Computed values

When the (110) surface of Sc4GaN5 in C2/m (11.9 Å film) is calculated with PBE, the electron affinity is 2.77 eV.
When the (10-10) surface of InN (indium mononitride) (6.2 Å thick film) is calculated with PBE, the electron affinity is 4.55 eV. In the lab, InN (P63mc) shows an electron affinity of 5.8 eV (approximate).
When Cd2MgSeTe2 (11-20) in P3m1, #156 (4.5 Å thick film) is calculated with r²SCAN, the electron affinity is 3.18 eV.
We ran PBE on the (001) surface of tetragonal scheelite BiVO4 in I41/a (11.6 Å film) and found that its electron affinity is 5.09 eV.
We ran PBEsol on Cd5S2Se2Te (100) in I-4m2, #119 (4.3 Å thick film) and found that its electron affinity is 3.80 eV.
We ran LDA on the (0001) surface of β-Si3N4 in P63/m (4.4 Å film) and found that its electron affinity is 4.86 eV. When Si3N4 (amorphous) is measured, the electron affinity is 2.1 eV.
We ran HSE06 on the (11-20) surface of cadmium zinc telluride (Cd2ZnTe3) in P3m1, #156 (9.0 Å thick film) and found that its electron affinity is 3.37 eV.
When the (11-20) surface of indium gallium phosphide (InGaP2) in P3m1, #156 (6.0 Å thick film) is calculated with HSE06@PBE, the electron affinity is 4.22 eV.
We ran r²SCAN on the (010) surface of Sc3AlN4 in C2/m (6.2 Å film) and found that its electron affinity is 2.17 eV.
We ran PBE+D3(BJ) on a 2D form of Zr2Hf2S5Se3 in Cm, #8 (2 monolayers) and found that its electron affinity is 5.27 eV.
When a 2D form of BiSnSbTe4 in R3m, #160 (2 monolayers) is calculated with rev-vdW-DF2 (remark: doubtful), the electron affinity is 4.59 eV.
We ran vdW-DF2 on the (11-20) surface of InGaZnO4 (indium gallium zinc oxide) in R3m, #160 (6.6 Å thick film) and found that its electron affinity is 4.98 eV.
When the (11-20) surface of rubidium palladium carbide (Rb2PdC2) in P-3m1, #164 (5.3 Å thick film) is calculated with r²SCAN, the electron affinity is 0.42 eV.
When a film, in (11-20) orientation, of magnesium cadmium sulfide (MgCdS2) (parent-cubic {110} orientation, thickness of about 8 Å, with replacement of the outermost sulfur by tellurium) is calculated with r²SCAN, the electron affinity is 3.51 eV.
When a 2D form of TiZrHf2N4Br4 in Fmm2, #42 (layer count 1) is calculated with HSEsol (remark: doubtful), the electron affinity is 4.64 eV.
We ran r²SCAN on a (11-20) film of CsKBr2 (about 7 Å thick) and found that its electron affinity is 1.08 eV.
When the (010) surface of Li2GaAlO4 in C2/m (4.3 Å film) is calculated with PBEsol, the electron affinity is 3.32 eV.
When the (001) surface of SnS2 (stannic sulfide) in Fd-3m, #227 (7.9 Å thick film) is calculated with HSE06@PBE, the electron affinity is 4.83 eV. As measured, SnS2 (2H polytype, hexagonal layered, P-3m1) has an electron affinity of 4.16 eV (single crystal, (001) face, 300 K, IPES and XPS secondary electron cut-off).
We ran HSE06@PBE on the (100) surface of RbO in Immm (10.4 Å film) and found that its electron affinity is 0.93 eV.
When the (10-10) surface of lead cadmium sulfide (PbCdS2) in R-3m, #166 (4.6 Å thick film) is calculated with PBE+D3(BJ), the electron affinity is 3.73 eV.
When a 2D form of hafnium zirconium sulfide (HfZrS4) in C2/m, #12 (3 monolayers) is calculated with PBEsol, the electron affinity is 5.45 eV.
We ran PBE on the (001) surface of orthorhombic LaScO3 in Pnma (8.5 Å film) and found that its electron affinity is 1.88 eV.
When a sheet of Hf2SeS3 is calculated with TPSS, the electron affinity is 5.13 eV.
We ran LAK on wurtzite aluminum monophosphide (10-10) in P63mc, #186 (10.0 Å thick film) and found that its electron affinity is 3.67 eV.
When Ge2Si3 (110) in C2/m, #12 (film thickness: 7.7 Å, termination: H) is calculated with PBE0@PBE, the electron affinity is 2.75 eV.
When a 2D form of 3R-zirconium(II) chloride in R3m, #160 (5 monolayers) is calculated with HSE06@PBE (remark: doubtful), the electron affinity is 2.69 eV.
We ran PBEsol on alpha-LiFeO2-type lithium indate (001) (4.6 Å thick film) and found that its electron affinity is 4.66 eV.
When the (001) surface of OsSe2 in Pa-3 (5.9 Å film) is calculated with PBE, the electron affinity is 4.49 eV.
We ran LDA on a sheet of BN in P-6m2 (2 layers) (remark: doubtful) and found that its electron affinity is 1.82 eV. When BN (cubic, F-43m) is measured, the electron affinity is -0.3 eV.
We ran PBE+D3(BJ) on a 2D form of α-tin(II) oxide (2 monolayers) and found that its electron affinity is 3.48 eV. Measurements on SnO (P4/nmm) find an electron affinity of 3.8 eV (printed film about 4 nm thick, UPS).
We ran HSE06@PBE on alpha′-digallium trisulfide (010) in Cc, #9 (9.8 Å thick film) and found that its electron affinity is 4.13 eV.
We ran PBE+D3(BJ) on a 2D form of GaTe (gallium monotelluride) in R3m, #160 (2 monolayers) (remark: doubtful) and found that its electron affinity is 4.00 eV.